First-principles data

K2VO8P2 in P4bm, No. 100 | HSE06 | calculated Eg^dir 4.33 eV
BaSrMgTe3 in Pnma | HSE06 | calculated Eg^dir 2.26 eV | calculated band gap in the presence of spin-orbit coupling 2.01 eV | calculated minimum vertical band gap in the presence of SOC 2.01 eV
HfRb2Si3O9 in P6_3/m, No. 176 | HSE06 | calculated Eg^dir 6.88 eV | calculated band gap in the presence of spin-orbit coupling 6.65 eV | calculated minimum vertical band gap in the presence of SOC 6.88 eV
SrCeO2Br in Cmc21 | HSE06 | calculated Eg^dir 2.07 eV
BiK2Fr4Sb in P-6m2, No. 187 | HSE06 | calculated Eg^dir 0.47 eV | calculated band gap in the presence of spin-orbit coupling 0.00 eV
CrInF6 in R-3, No. 148 | GW (G0W0@r2SCAN) | calculated Eg^dir 6.04 eV | calculated band gap in the presence of spin-orbit coupling 6.05 eV | absolute energy difference between the majority- and minority-spin VBMs 3.23 eV | abs(E_CBM↑ − E_CBM↓) 0.66 eV | QP weight at the VBM 0.75 | quasiparticle weight at the conduction band minimum 0.77
TiAg2SrS4 in I222, No. 23 | HSE06 | calculated Eg^dir 1.02 eV | calculated band gap in the presence of spin-orbit coupling 1.02 eV
V7P6O24 in P-1, No. 2 | r2SCAN+U | calculated Eg^dir 0.29 eV
GaSr2GeN in P2_1/m, No. 11 | GW (G0W0@HSE06) | calculated Eg^dir 1.55 eV | QP weight at the VBM 0.77 | quasiparticle weight at the conduction band minimum 0.77 | calculated band gap in the presence of spin-orbit coupling 0.84 eV | calculated minimum vertical band gap in the presence of SOC 1.55 eV
C19H18FNO in P2_1, No. 4 | r2SCAN+rVV10 | calculated Eg^dir 3.49 eV
Al2Cs4S5 in P-1, No. 2 | HSE06 | calculated Eg^dir 4.09 eV | calculated band gap in the presence of spin-orbit coupling 4.09 eV
P2TeO7 in P-1, No. 2 | HSE06 | calculated Eg^dir 5.63 eV | calculated band gap in the presence of spin-orbit coupling 5.37 eV | calculated minimum vertical band gap in the presence of SOC 5.49 eV
TiPdNi2O6 in R3, No. 146 | HSE06 | calculated Eg^dir 2.30 eV
CaC2O4 in C2/m, No. 12 | HSE06 | calculated Eg^dir 5.09 eV | calculated band gap in the presence of spin-orbit coupling 4.94 eV
AlCuBr4 in P-42c, No. 112 | HSE06 | calculated Eg^dir 4.12 eV | calculated band gap in the presence of spin-orbit coupling 3.98 eV; vs experiment: optical gap = 4.39 eV (powder, diffuse reflectance onset)
Na5NbS4Cl2 in Amm2 | HSE06 | calculated Eg^dir 3.23 eV | calculated band gap in the presence of spin-orbit coupling 3.20 eV
CuSr2O2ICl in I4mm, No. 107 | r2SCAN+rVV10 | calculated Eg^dir 1.13 eV | calculated band gap in the presence of spin-orbit coupling 0.57 eV
SrWF6 in R-3 | HSE06 | calculated Eg^dir 2.17 eV
Te2S3Cl in P-1 | HSE06 | calculated Eg^dir 1.84 eV | calculated band gap in the presence of spin-orbit coupling 1.67 eV | calculated minimum vertical band gap in the presence of SOC 1.81 eV
double perovskite MoErSr2O6 | HSE06 (remark: 4f levels left out) | calculated Eg^dir 1.36 eV
VTl2KCl6 in R-3, No. 148 | HSE06 | calculated Eg^dir 2.86 eV | calculated band gap in the presence of spin-orbit coupling 2.76 eV
GaNaTeSe in Cc, No. 9 | HSE06 | calculated Eg^dir 2.59 eV | calculated band gap in the presence of spin-orbit coupling 2.46 eV | calculated minimum vertical band gap in the presence of SOC 2.46 eV
AlCs6Sb3 in P2_1/m, No. 11 | r2SCAN+rVV10 | calculated Eg^dir 1.20 eV | calculated band gap in the presence of spin-orbit coupling 1.02 eV
Ba2LaV3O11 in P21/c | HSE06 | calculated Eg^dir 5.15 eV | calculated band gap in the presence of spin-orbit coupling 5.13 eV